Computed values

According to HSE06, a nickel-for-aluminum substitution in wurtzite AlN in No. 186 (global-minimum configuration found for each charge state) (remark: not checked against measurements) has an algebraically smallest eigenvalue of P$_{ij}$, the elastic dipole tensor, in the -1 charge state with E$_{F}$ at the valence-band edge (positive if the crystal expands) of -1.8 eV, an intermediate principal component of the defect elastic dipole in charge state -1, Fermi energy at the valence-band maximum, positive for a defect that expands the host of 8.2 eV and a largest eigenvalue of the defect force-dipole tensor at charge -1, with the Fermi level at the valence band edge (positive when the defect expands the lattice) of 10.3 eV.
According to RPBE + transition-state theory with r²SCAN vibrations, orthorhombic RhSi in No. 62 (0.2 at% Rh above stoichiometry) (remark: the same calculation in r2SCAN missed its lab check on diffusion in compounds; a lower path may exist) has an E$_{a}$(Rh, ∥ c, 300 °C) for net transport, non-tracer of 1.37 eV, a log10 of the mass-transport (non-tracer) diffusion coefficient of Rh along the c axis in cm²/s at 100 °C of -24.6, a log10 of the mass-transport (non-tracer) diffusion coefficient of Rh along the c axis in cm²/s at 300 °C of -18.1 and a log10 of the mass-transport (non-tracer) diffusion coefficient of Rh along the c axis in cm²/s at 400 °C of -16.3.
At the HSE06//r²SCAN+rVV10 level, a rearranged form of fluorinated wurtzite ZnO(10-10), with F, after replacing 3.0 O per nm² by 2 F each (1.34 nm² cell) (remark: a rebuilt layer, which a real surface needn't reach) shows an E$_{vac}$(modified) − E$_{vac}$(unmodified), each relative to the potential deep in the slab of 0.12 eV.
At the r²SCAN+rVV10 on rescaled rev-vdW-DF2 geometries level, a single germanium solute atom on a substitutional site 3.0 Å below the (10$\bar{1}$0) surface of ruthenium (remark: the same calculation in rev-vdW-DF2 missed its lab check on pure metals) shows a ΔE$_{sub}$ (Ge from Ge(s), Ru to Ru(s)) of 0.41 eV and a ΔE$_{seg}$ (this site minus the equivalent site at 4.6 Å depth) of 0.16 eV.
According to HISS, a gallium-for-silicon substitution adjacent to an interstitial hydrogen atom in α-quartz SiO$_{2}$ (spin magnetic moments of 1 and 0 μB in charge states -1 and -2, respectively, metastable in charge state -1) (remark: one charge is never the lowest (negative U); the pair isn't bound at some charges; such values missed their lab check) has an E$_{rel}$ (q = -1, from the q = -2 geometry) of 2.75 eV and an E$_{rel}$ (q = -2, from the q = -1 geometry) of 2.65 eV.
According to ωB97M-V//r²SCAN+rVV10, the reaction Si-H* + Zr(NMe2)4 → Si-Zr(NMe2)3* + HNMe2 (ligand exchange on a hydrogen-ended surface) on Si0.5Ge0.5(100)-(2×1), with one H on each dimer atom (1.22 nm² cell) (remark: not checked against measurements; one random arrangement of the alloy) has an adsorption energy before reaction (negative if bound) of -0.82 eV, an energy change on going from the separated reactants to the separated products of -0.32 eV, an energy of reaction from isolated reactants to adsorbed products, before any product desorbs of -0.68 eV and a desorption energy of the gas-phase product of 0.36 eV.
According to r²SCAN+rVV10//rev-vdW-DF2, TiCp(NH)Cl3 adsorbed on N/Ti-terminated TiN(100) (remark: the same calculation in rev-vdW-DF2 missed its lab check) has a reaction energy of formation from solid titanium and the gases CH$_{4}$, HCl, NH$_{3}$ and H$_{2}$ of -2.03 eV.
According to r²SCAN+rVV10, cation-codoped polar orthorhombic HfO$_{2}$ containing Al (12.5% of cation sites) and Nb (12.5% of cation sites) (fully relaxed, single Hf$_{24}$Al$_{4}$Nb$_{4}$O$_{64}$ SQS) has an O effective coordination number of 3.1 and a d$_{mean}$(O), bond length of 2.071 Å.
At the rev-vdW-DF2 with spin-orbit coupling level, a van der Waals stack of 3 H-phase MoTe$_{2}$ sheets in the order AbA, CaC, AbA (bottom-up stacking notation, uppercase anions, clamped-ion calculation with symmetric dual-gate doping and 300 K carriers) (remark: not checked against measurements) shows a fraction of free carriers localised on layer 1 from the bottom at an electron concentration of 1×10¹³ cm⁻² of 0.23, a fraction of free carriers localised on layer 2 from the bottom at an electron concentration of 1×10¹³ cm⁻² of 0.53, a fraction of free carriers localised on layer 3 from the bottom at an electron concentration of 1×10¹³ cm⁻² of 0.23, a fraction of free carriers localised on layer 1 from the bottom at an electron concentration of 3×10¹³ cm⁻² of 0.26, a fraction of free carriers localised on layer 2 from the bottom at an electron concentration of 3×10¹³ cm⁻² of 0.48 and a fraction of free carriers localised on layer 3 from the bottom at an electron concentration of 3×10¹³ cm⁻² of 0.26.
According to RPBE//r²SCAN+rVV10, the reaction Co(CH3)* + Cl* → CoCl(CH3)(g) at the added Co atom (originally bonded to 4 Cl) on (10$\bar{1}$4) surface of CoCl$_{2}$ with one extra CoCl$_{2}$ unit (1.49 nm^2 surface supercell) (remark: not checked against measurements; another spin state is close in energy; its electronic state is in doubt) has a desorption energy (E$_{des}$) of the etch product of 0.51 eV.
At the rev-vdW-DF2 level, cyclo[CCCH$_{2}$CH$_{2}$CCHCH$_{2}$CH$_{2}$](ads) + O(ads) → cyclo[CCCH$_{2}$CH$_{2}$CCCH$_{2}$CH$_{2}$](ads) + OH(ads) on Ir(211) (remark: a much lower path may exist) shows a breaking C-H bond distance at the TS of 1.47 Å, a transition-state H–O distance for the bond being formed of 1.17 Å, a magnitude of the imaginary vibrational wavenumber at the saddle point, slab kept rigid of 1284 1/cm, a net Bader charge of the adsorbate at the transition state of -0.98 e and a ZPE correction to E$_{a}$,fwd of -0.15 eV.
According to RPBE//r²SCAN+rVV10, the reaction O-H* + Si2Cl6 → O-Si(SiCl3)Cl2* + HCl (first ligand exchange; SiCl3 = trichlorosilyl) on hydroxylated monoclinic HfO2(-111), with 2.3 terminal OH and 2.3 bridging OH per nm² (1.31 nm² cell) (remark: not checked against measurements) has an adsorption energy before reaction (negative if bound) of 0.55 eV, an energy change on going from the separated reactants to the separated products of -0.02 eV, an energy of reaction from isolated reactants to adsorbed products, before any product desorbs of -0.05 eV and a desorption energy of the gas-phase product of 0.03 eV.
Measurements on TaNi2 (I4/mmm) find a = 3.154, c = 7.905 Å (diffraction). At the r2SCAN level, TaNi2 in I4/mmm (remark: the lattice has imaginary phonons at 295 K in one or more functionals) shows a unit-cell edge length a of 3.145 Å and a lattice parameter c of 7.827 Å.
At the r2SCAN level, an O atom (bonded to 1 Ga and 3 Zn; 3.28 Å from the defect) at an O vacancy (charge +2; the missing O was bonded to 1 Ga and 3 Zn; nearest metals Ga at 2.1 Å, Zn at 2.4 Å, Zn at 2.4 Å, Zn at 2.6 Å and Zn at 2.9 Å) in amorphous In-Ga-Zn oxide (In:Ga:Zn = 1:3:6) (remark: such values missed their lab check; a learned potential made the glass; includes a lasting rearrangement of the glass) shows an oxygen-17 quadrupolar coupling C_Q of -4.20 MHz and an EFG tensor asymmetry of 0.46.
At the transition-state theory on HSE06-D3(BJ)//r²SCAN+rVV10 level, the reaction C7H5O2* + H* → PhCOOH at a full inhibitor layer of benzoic acid (bound by PhCOOH + NH2* → C7H5O2* + NH3; 4.3 per nm²) on NH$_{2}$/NH-terminated amorphous Si$_{3}$N$_{4}$ (4.3 NH$_{2}$/nm², 4.3 NH/nm²) (simulation cell cross-section 1.16 nm²) (remark: r2SCAN+rVV10 missed its lab check on layers' densities and losses; its edge-sharing tetrahedra may be unusually reactive; one patch of a glass that a learned potential made; the saddle may be that of another motion; the slab has a lower form) shows an Arrhenius E$_{a}$,fwd at 250 °C of 2.50 eV and a log10(k$_{f}$/s⁻¹) at 250 °C of -10.3.
At the rev-vdW-DF2 level, OH_ads → H_ads + O_ads on O-precovered Mo(110), with 10.7 × 10^14 O atoms/cm² already on the surface (cell cross-section 1.12 nm^2) (remark: this method missed its lab check on clean surfaces' barriers; the layer rearranges into a lower form than its reference; the layer has a lower arrangement that the search missed) shows an E$_{a}$,rev (from separately adsorbed products) of 1.72 eV.
According to r2SCAN, Zr at the Σ9 symmetric tilt grain boundary with [1$\bar{1}$0] tilt axis and (221) habit plane in fcc Cu (Cu substitutional site, 1.6 Å off the boundary plane, 1 solute/0.77 nm²) (remark: this method missed its lab check) has a segregation energy from substitutional solution in bulk copper (negative when the solute is bound) of -0.39 eV.
According to HSE06 on r²SCAN geometries, an In atom (neighbours O at 2.14, 2.14, 2.19, 2.19, 2.20 and 2.31 Å; nearest metal Zn at 3.03 Å; 4.34 Å from the defect) at an O vacancy (charge +1; the missing O was bonded to 3 In; nearest metals In at 1.8 Å, In at 2.3 Å, In at 3.4 Å, In at 3.6 Å and In at 3.7 Å) in amorphous ternary oxide containing indium and zinc in a mole ratio of 2 to 1 (remark: not checked against measurements; a learned potential made the glass; it may ionize in a larger cell; this method's Ga and In couplings were 30 to 70% too small in two measured radicals; the isotropic part lacks core polarization; this form is never the stable one in HSE06) has an a$_{iso}$(¹¹⁵In) of 103 MHz, a principal ¹¹⁵In hyperfine coupling constant of least magnitude of 99.0 MHz, a middle eigenvalue of the In-115 hyperfine matrix (ordered by magnitude) of 100 MHz and a principal ¹¹⁵In hyperfine coupling constant of greatest magnitude of 109 MHz.
At the PBEsol level, decohesion between adjacent (0001) planes in hexagonal Co in No. 194 (split where the atomic layer spacing is 1.98 Å) shows a maximum local magnetic moment at a rigid opening of 1.05 Å of 1.76 Bohr magnetons, a maximum local magnetic moment at a rigid opening of 1.4 Å of 1.77 Bohr magnetons, a maximum local magnetic moment at a rigid opening of 1.9 Å of 1.76 Bohr magnetons, a maximum local magnetic moment at a rigid opening of 2.6 Å of 1.75 Bohr magnetons, a maximum local magnetic moment at a rigid opening of 3.6 Å of 1.75 Bohr magnetons and a largest site magnetic moment with the two halves moved rigidly far apart of 1.75 Bohr magnetons.
At the ωB97M-V//ωB97X-D3(BJ) level, the gas-phase dissociative ionization e⁻ + Ta(NtBu)(NEt2)3 → Ta(NtBu)(NEt2)2⁺ (rearranged) + NEt2 + 2 e⁻ (remark: not checked against measurements) shows an E$_{th}$ (thermochemical, 0 K) of 9.63 eV.
At the PBEsol + Boltzmann transport with a constant relaxation time level, rhombohedral Mo$_{6}$SnS$_{8}$ in No. 148 (crystal structure from r2SCAN) (remark: the same calculation in r2SCAN missed its lab check on Hall coefficients for a constant mean free path; the mean Hall coefficient's sign depends on the scattering that is assumed) shows an ordinary Hall coefficient R$_{0}$ at 295 K in a weak field parallel to a (negative for electron-like carriers) of -5.99 ×10⁻¹⁰ m³/C, a weak-field ordinary Hall constant at 295 K for a c-axis field (positive if hole-like) of -1.99 ×10⁻¹⁰ m³/C and an ordinary R$_{H}$ at 295 K (low-field limit, directional average, negative if electron-like) of -4.65 ×10⁻¹⁰ m³/C.
According to PBEsol, the fcc Ir(111) / D023 Al3Zr(114) junction (stack order bottom → top, 28:3 coincidence-lattice match, strained by at most 1.4%, twist angle 13° between consecutive crystals' close-packed rows) (remark: the same calculation in r2SCAN missed its lab check; an idealized interface) has a W$_{ad}$ (Al$_{3}$Zr on Ir) of 4.33 J/m².
According to LAK, perovskite LaO3Pd (after r2SCAN structural relaxation, unit cell with c < a < b) has a product of bulk resistivity and electron mean free path for current along a, with constant mean free path of 13.7 ×10⁻¹⁶ Ω m², a (ρ₀λ)_b, constant mean free path of 43.8 ×10⁻¹⁶ Ω m², a ρ₀λ product along c (constant mean free path approximation) of 15.3 ×10⁻¹⁶ Ω m² and a ρλ product (constant mean free path, from the direction-averaged conductivity) of 18.6 ×10⁻¹⁶ Ω m².
At the r²SCAN ΔSCF on r²SCAN+rVV10 geometries level, a surface O atom (bonded to 3 Al, and to Mg of the adsorbate; 2.6 Å below the adsorbate-free surface's top heavy atom; one of 2 alike) beside intact adsorbed MgCp2 on amorphous Al$_{2}$O$_{3}$ surface at a coverage of 7.2 OH per nm² (adsorbed at an areal density of 0.90/nm²) (remark: its lab check passed, but had no case like this; one small patch, and a learned potential made the glass; the surface is metastable, as it has a lower form; partly dissociated, with a bond stretched by over 18%; a bond of the surface opens) shows an O 1s BE (vs. E$_{vac}$ of the adsorbate-free surface, one-point calibration to experiment) of 535.85 eV, an E$_{B}$(O 1s) − E$_{B}$(substrate O 1s) of -0.18 eV, an initial-state part of BE(O 1s) − BE(substrate O 1s) of -0.12 eV and a final-state (screening) contribution to the O 1s binding energy shift from the substrate line of -0.06 eV.